Q: What does DFT (PBE) give for Ga3P2Bi (I-4m2, No. 119)?
A: The B0 is 57 GPa.

Task: estimate the PW91 result for CuMo (R-3m, No. 166).
Answer: cell volume per atom 14 Å³/atom

Q: What does DFT (PBE) give for AlMn3C (Pm-3m, No. 221) (P = 2.5 GPa)?
A: The unit-cell parameter a is 3.788 Å, the D_calc is 6.226 g/cc, the mean nearest-neighbour (NN) spacing is 2.051 Å, the shortest Al–X distance (X in the first shell) is 2.679 Å, the longest center-to-vertex distance in the Al coordination polyhedron is 2.679 Å and the dilatation ΔV/V is -1.170 %.
Measurements on AlMn3C (perovskite, Pm-3m) at ambient pressure find a = 3.87 Å (carbon content x about 1 to 1.2).

Task: estimate the DFT (PBEsol) result for Cu4InAu3Sn4 (P4mm).
Answer: near-Fermi-level density of states (DOS, window half-width ≈ 0.4 eV) 0.332 states/eV per atom

Task: estimate the PET-OMat-S+D3(BJ) (machine-learned potential) result for GaIn2N3 (Cmc21, No. 36).
Answer: ΔHf -0.2 eV/atom

Q: What does PBE+D3(BJ) give for NaSbCl2I2 (P3m1) (at 3 GPa)?
A: The cell volume per atom is 27 Å³/atom.

Q: What does PBE+U give for ZrMnCu2F8 (I-4, No. 82)?
A: The unit-cell parameter a is 5.437 Å and the unit cell dimension c is 10.22 Å.

Q: What does r2SCAN+rVV10 give for NbTaLu2O8 (Immm, No. 71)?
A: The calculated electronic band gap is 2.7 eV.

Q: What does HSE06 hybrid DFT give for Y2Ga2AlN5 (I-4m2)?
A: The calculated electronic band gap is 2.1 eV.

Task: estimate the DFT-LDA result for AlInScN3 (P3m1, No. 156) ((10-10) in-plane biaxial strain of -0.75%).
Answer: reciprocal of the direction-averaged inverse hole effective mass 0.698 mₑ, total energy per atom referenced to zero strain 1.827 meV atom⁻¹ and average in-plane stress (σxx + σyy)/2 (tensile > 0) -3.561 GPa

Task: estimate the r2SCAN meta-GGA result for BiCuCs2F6 (Fm-3m, No. 225).
Answer: effective mass of electrons 0.87 mₑ

Task: estimate the WC result for cubic perovskite barium titanium oxide.
Answer: cell volume per atom 13 Å³/atom
As measured, it has a volume of 12.86 Å³/atom (diffraction).

Task: estimate the DFT (PBE) result for AlIn4Sb5 (Imm2, No. 44) (remark: doubtful: so small a gap may close between the k-points).
Answer: calculated electronic band gap 0.1 eV

Task: estimate the DFT (PBE) result for FeCu3Si4 (R3, No. 146) (P = 5 GPa).
Answer: near-Fermi-level density of states (DOS, window half-width ≈ 0.2 eV) 0.422 states/eV per atom

Task: estimate the DFT (PBEsol) result for NiCoRuGe6 (C2/c, No. 15).
Answer: D_calc 7.828 g/cc, mean nearest-neighbour (NN) spacing 2.438 Å, unit-cell parameter a 6.975 Å, lattice constant b 12.13 Å, unit cell dimension c 6.975 Å and conventional unit cell angle β 109.8 °

Task: estimate the r2SCAN meta-GGA result for thallium bismuth sulfide (R-3m, No. 166) (uniaxial strain ε = -3.6% along [11-20]).
Answer: total energy per atom referenced to zero strain 6.802 meV atom⁻¹ and tension-positive uniaxial stress -2.203 GPa

Task: estimate the r2SCAN meta-GGA result for CdLiC12 (P6/mmm, No. 191) (remark: doubtful: it relaxed to a cell whose proportions differ from the given one's by over 8%).
Answer: near-Fermi-level density of states (DOS, window half-width ≈ 0.4 eV) 0.125 states/eV per atom, c11 679.3 GPa, c12 103.7 GPa, c13 -1.04 GPa, c33 15.51 GPa and c44 0.03 GPa

Task: estimate the r2SCAN meta-GGA result for NiSnO3 (R3c).
Answer: magnetic moment 0.0 μB/atom

Task: estimate the r2SCAN meta-GGA result for ZrOTe (F-43m, No. 216).
Answer: D_calc 6.052 g/cc, mean nearest-neighbour (NN) spacing 2.756 Å, unit-cell parameter a 6.364 Å and Te-site bond length averaged over the 4 nearest neighbours 2.756 Å

Q: What does DFT (PBE) give for Ni4PtMn2Fe (P4mm, No. 99)?
A: The magnetic moment is 1.6 μB/atom.

Q: What does PBE+U give for TlFeCsF6 (Imma, No. 74)?
A: The ΔHf is -2.5 eV/atom.

Task: estimate the r2SCAN meta-GGA result for HfTi2O6 (C2) (remark: doubtful: it includes the strain energy of another functional's geometry).
Answer: ΔHf -3.3 eV/atom

Task: estimate the r2SCAN+D3(BJ) result for ZrGeTe4 (Cmc21, No. 36) (uniaxial strain ε = -2.4% along [001]).
Answer: calculated direct gap Eg,dir 0.640 eV

Q: What does r2SCAN+D3(BJ) give for SnMoSi (P3212, No. 153) ((0001) in-plane biaxial strain of -2%)?
A: The lowest zone-center optical phonon frequency (negative if imaginary) is 109.3 cm^-1.